First-principles data

Crystal	Symmetry	Case	Functional	Remark	Result	lab value
ordered PbSe₀.₈Te₀.₂	No. 139	-	DFT (r2SCAN)	-	unit-cell parameter a 4.427 Å; c 31.24 Å; density 8.024 g/cc; average nearest-neighbor distance ⟨dNN⟩ 3.080 Å	-
Pb₃SnSeTe₂S	No. 25	(001) plane strained biaxially by -0.8%	hybrid DFT (HSE06)	-	unit-cell parameter a 4.365 Å; unit-cell edge length b 6.265 Å	-
C₂H₆Zn	No. 14	under 6 GPa	HSE06+D3	-	unit-cell parameter a 3.502 Å; unit-cell edge length b 6.355 Å; c 6.658 Å; density 2.427 g/cc; average nearest-neighbor distance ⟨dNN⟩ 1.181 Å; shortest Zn–neighbor distance in the first coordination shell 1.925 Å	C2H6Zn (P21/c): a = 7.457 Å (single crystal, 150 K, single-crystal X-ray diffraction, on the paper's own axes)
PbMg₂Se₂Te	No. 71	-	hybrid DFT (HSE06)	-	unit-cell parameter a 4.065 Å; unit-cell edge length b 6.116 Å; c 12.41 Å; density 5.827 g/cc; average nearest-neighbor distance ⟨dNN⟩ 2.783 Å; shortest Mg–neighbor distance in the first coordination shell 2.659 Å	-
PtZr₃S₆Se₂	No. 166	under uniaxial strain of +0.8% in the [0001] direction	hybrid DFT (HSE06)	-	unit-cell parameter a 7.486 Å; c 17.38 Å; density 4.837 g/cc; average nearest-neighbor distance ⟨dNN⟩ 2.503 Å; shortest Se–neighbor distance in the first coordination shell 2.680 Å; longest Se–X distance (X = first-shell neighbor) 2.680 Å	-
TiSn₄S₈Se₂	No. 12	-	r2SCAN+D3(BJ)	-	unit-cell parameter a 22.63 Å; unit-cell edge length b 3.638 Å; c 8.672 Å; density 4.503 g/cc; average nearest-neighbor distance ⟨dNN⟩ 2.543 Å; lattice angle β of the conventional cell 104.6 deg	-
RbPbRhF6	F-43m	at 6 GPa	hybrid DFT (HSE06)	-	unit-cell parameter a 7.901 Å; density 6.862 g/cc; average nearest-neighbor distance ⟨dNN⟩ 2.138 Å; shortest Rh–neighbor distance in the first coordination shell 1.950 Å; longest Rh–X distance (X = first-shell neighbor) 1.950 Å; relative volume variation -10.17 %	-
C₅H₅N₃O	No. 2	under 4 GPa	r2SCAN+D3(BJ)	-	unit-cell parameter a 4.814 Å; unit-cell edge length b 5.458 Å; c 9.209 Å; density 1.845 g/cc; average nearest-neighbor distance ⟨dNN⟩ 1.143 Å; shortest N–neighbor distance in the first coordination shell 1.011 Å	C5H5N3O (P-1): a = 5.126, b = 5.71, c = 9.856 Å (100 K, high-resolution powder X-ray diffraction, on the paper's own axes)
rhombohedral arsenic	-	under uniaxial strain of -2% in the [11̄00] direction	r2SCAN+D3(BJ)	-	unit-cell parameter a 3.706 Å; c 10.78 Å; density 5.747 g/cc; average nearest-neighbor distance ⟨dNN⟩ 2.489 Å; shortest As–neighbor distance in the first coordination shell 2.489 Å; longest As–X distance (X = first-shell neighbor) 2.511 Å	unstrained As (arsenic type, R-3m): a = 3.768, c = 10.574 Å; unstrained As (rhombohedral, R-3m): density 5780 kg/m³
TaFeB	No. 63	under 8 GPa	DFT (r2SCAN)	-	unit-cell parameter a 3.183 Å; unit-cell edge length b 13.73 Å; c 3.038 Å; density 12.39 g/cc; average nearest-neighbor distance ⟨dNN⟩ 2.159 Å; mean first-shell distance ⟨R⟩ for the Fe site 2.332 Å	-
Sr₂CaCoS₆	No. 14	moments aligned ferromagnetically	DFT (r2SCAN)	-	unit-cell parameter a 5.685 Å; unit-cell edge length b 7.420 Å; c 11.69 Å; density 3.498 g/cc; average nearest-neighbor distance ⟨dNN⟩ 2.471 Å; lattice angle β of the conventional cell 116.1 deg	-
Ca₂ZnSn₂	No. 12	-	DFT (r2SCAN)	-	unit-cell parameter a 11.25 Å; unit-cell edge length b 4.779 Å; c 11.16 Å; density 4.809 g/cc; average nearest-neighbor distance ⟨dNN⟩ 2.939 Å; lattice angle β of the conventional cell 118.2 deg	-
SeOCl₂	No. 11	under 1.5 GPa	r2SCAN+D3(BJ)	-	unit-cell parameter a 4.036 Å; unit-cell edge length b 10.22 Å; c 4.286 Å; density 3.120 g/cc; average nearest-neighbor distance ⟨dNN⟩ 1.928 Å; shortest Se–neighbor distance in the first coordination shell 1.610 Å	-
HoCoC	P42/mmc	-	DFT-PBEsol	-	unit-cell parameter a 3.573 Å; c 6.777 Å; density 9.053 g/cc; average nearest-neighbor distance ⟨dNN⟩ 2.012 Å; shortest Co–neighbor distance in the first coordination shell 1.787 Å; longest Co–X distance (X = first-shell neighbor) 1.787 Å	-
ScIn₂AlN₄	No. 123	-	DFT (r2SCAN)	-	unit-cell parameter a 4.505 Å; c 4.523 Å; density 6.469 g/cc; average nearest-neighbor distance ⟨dNN⟩ 2.253 Å	-
Zr₂CoNi	No. 38	-	DFT (r2SCAN)	-	unit-cell parameter a 4.042 Å; unit-cell edge length b 3.245 Å; c 9.913 Å; density 7.665 g/cc; average nearest-neighbor distance ⟨dNN⟩ 2.639 Å	-
Pd₆AlSb	No. 123	-	DFT (r2SCAN)	-	unit-cell parameter a 3.945 Å; c 7.887 Å; density 10.65 g/cc; average nearest-neighbor distance ⟨dNN⟩ 2.750 Å	-
CB4Cl6O	R3m	-	r2SCAN+rVV10	-	unit-cell parameter a 10.78 Å; c 7.395 Å; density 1.902 g/cc; average nearest-neighbor distance ⟨dNN⟩ 1.616 Å	a = 11.15, c = 7.586 Å (292 K, diffraction)
RhAl₇	No. 187	under 10 GPa	DFT (r2SCAN)	-	unit-cell parameter a 4.262 Å; c 7.588 Å; density 4.059 g/cc; average nearest-neighbor distance ⟨dNN⟩ 2.480 Å; mean first-shell distance ⟨R⟩ for the Al site 2.696 Å	-
Ga₆AlAsSb₆	No. 160	(0001) plane strained biaxially by +1%	DFT (r2SCAN)	-	unit-cell parameter a 4.344 Å; c 73.34 Å; density 5.200 g/cc; average nearest-neighbor distance ⟨dNN⟩ 2.625 Å; shortest As–neighbor distance in the first coordination shell 2.462 Å; longest As–X distance (X = first-shell neighbor) 2.605 Å	-
SnPtS4	P3m1	-3% biaxial strain in the (0001) plane	rev-vdW-DF2	-	unit-cell parameter a 3.513 Å; c 11.53 Å; density 5.960 g/cc; average nearest-neighbor distance ⟨dNN⟩ 2.468 Å; shortest Pt–neighbor distance in the first coordination shell 2.389 Å; longest Pt–X distance (X = first-shell neighbor) 2.392 Å	-
Bi₂RuFeO₆	No. 123	under 10 GPa	DFT (r2SCAN)	-	unit-cell parameter a 5.492 Å; c 3.845 Å; density 9.606 g/cc; average nearest-neighbor distance ⟨dNN⟩ 2.091 Å; shortest Bi–neighbor distance in the first coordination shell 2.732 Å; longest Bi–X distance (X = first-shell neighbor) 2.746 Å	-
chlorine	No. 64	-	HSE06+D3	doubtful: two programs disagree under rev-vdW-DF2	unit-cell parameter a 6.729 Å	a = 6.29, b = 4.5, c = 8.21 Å (diffraction, on the paper's own axes)
Cr₅Al	No. 12	-	DFT (r2SCAN)	-	unit-cell parameter a 9.037 Å; unit-cell edge length b 2.855 Å; c 5.780 Å; density 6.746 g/cc; average nearest-neighbor distance ⟨dNN⟩ 2.428 Å; lattice angle β of the conventional cell 108.7 deg	-
CaFeSi₂	No. 63	under 7.5 GPa	DFT-PBEsol	-	unit-cell parameter a 3.997 Å; unit-cell edge length b 16.36 Å; c 3.793 Å; density 4.072 g/cc; average nearest-neighbor distance ⟨dNN⟩ 2.411 Å; shortest Fe–neighbor distance in the first coordination shell 2.223 Å	-
carbon dioxide	No. 136	initial structure: P42/mnm	r2SCAN+rVV10	doubtful	unit-cell parameter a 4.193 Å	-
Ga2TaBiO8	Cmmm	at 6 GPa	DFT (r2SCAN)	-	unit-cell parameter a 6.448 Å; unit-cell edge length b 6.557 Å; c 6.269 Å; density 8.237 g/cc; average nearest-neighbor distance ⟨dNN⟩ 1.971 Å; ⟨dNN⟩ (Bi site, 6-fold coordination) 2.091 Å	-
Mg₂YAsO₆	No. 146	R3 ordered phase, 54% dissimilar pairs	hybrid DFT (HSE06)	-	unit-cell parameter a 5.189 Å; c 13.54 Å; density 4.867 g/cc; average nearest-neighbor distance ⟨dNN⟩ 1.915 Å	-
Zr₃VSe₈	No. 166	-	rVV10	-	unit-cell parameter a 7.466 Å; c 18.99 Å; density 5.199 g/cc; average nearest-neighbor distance ⟨dNN⟩ 2.643 Å	-
Sr3Ge2O7	I4/mmm	+1.5% uniaxial strain along [110]	DFT (r2SCAN)	-	unit-cell parameter a 3.856 Å; c 19.88 Å; density 5.843 g/cc; average nearest-neighbor distance ⟨dNN⟩ 2.071 Å; shortest O–neighbor distance in the first coordination shell 1.883 Å; longest O–X distance (X = first-shell neighbor) 1.928 Å	-
TaNiB	No. 63	under 8 GPa	DFT (r2SCAN)	-	unit-cell parameter a 3.233 Å; unit-cell edge length b 13.09 Å; c 3.026 Å; density 12.98 g/cc; average nearest-neighbor distance ⟨dNN⟩ 2.119 Å; shortest B–neighbor distance in the first coordination shell 1.776 Å	-
TiBi₂FeO₆	No. 148	(0001) plane strained biaxially by +1.5%	DFT (r2SCAN)	-	unit-cell parameter a 5.820 Å; c 13.01 Å; density 8.062 g/cc; average nearest-neighbor distance ⟨dNN⟩ 2.079 Å; shortest Fe–neighbor distance in the first coordination shell 2.163 Å; longest Fe–X distance (X = first-shell neighbor) 2.163 Å	-